Simulation summary

formula  space group  system  functional  remark  calculated smallest direct band-gap energy E_g,dir [eV]  lab value
CsErSe3Zn  Cmcm, orthorhombic  -  HSEsol  4f levels left out  3.06  optical gap = 2.56 eV (for the face normal to the 10.9 Å axis, at an unstated temperature, by optical absorption, on a single crystal)
cadmium(II) oxide  Fm-3m, cubic  -  HSE  -  2.26  smallest direct gap = 2.3 eV (approximate)
ZrW2O8  P213  -  PBE0  -  6.10  band gap = 4.0 eV
Zn2GeO4  R-3  -  BLYP  -  1.91  band gap = 4.68 eV
BaHgSe2  Pmc2_1, orthorhombic  geometry from r2SCAN plus rVV10 nonlocal correlation  B3LYP  -  1.93  band gap = 1.56 eV (optical diffuse reflectance spectroscopy)
zinc blende beryllium selenide  -  -  vdW-DF2  -  3.96  smallest direct gap = 5.5 eV (zincblende, direct gap at zone centre)
β-uranyl oxide  -  -  RPBE  it relaxed far from the starting structure  1.61  band gap = 2.17 eV (experimental value quoted from Idriss)
BrFeO5Te2  P2_1/c, monoclinic  -  r2SCAN0  -  4.06  -
MoO7SeZn2  P2_1, monoclinic  with r2SCAN cell and atomic positions  evGW0  -  6.68  -
CaAlSiN3  Cc  on the r2SCAN structure  G₀W₀@HSE06  -  5.95  CaAlSiN3 (Cmc21): optical gap = 5.3 eV (powder, absorption edge, approximate, diffuse reflection)
CABB double perovskite  -  geometry from r2SCAN plus rVV10 nonlocal correlation  an optimally tuned hybrid with spin-orbit coupling  -  3.22  Cs2AgBiBr6 (Fm-3m): smallest direct gap = 2.5 eV (film, optical absorption)
monoclinic gallium(II) telluride  C2/m, monoclinic  geometry from r2SCAN plus rVV10 nonlocal correlation  r2SCAN0  -  2.52  band gap = 1.8 eV (layered, 0 K)
brownmillerite-type dicalcium ferrite  -  -  rev-vdW-DF2  -  0.25  -
CuNb3O8  P2_1/c, monoclinic  with r2SCAN cell and atomic positions  B3LYP  -  2.22  smallest direct gap = 1.45 eV (powder, optical absorption edge)
antifluorite lithium sulphide  Fm-3m, cubic  -  r2SCAN+D4  -  5.02  -
magnesite (magnesium carbonate)  R-3c, rhombohedral  -  HSE  -  7.76  -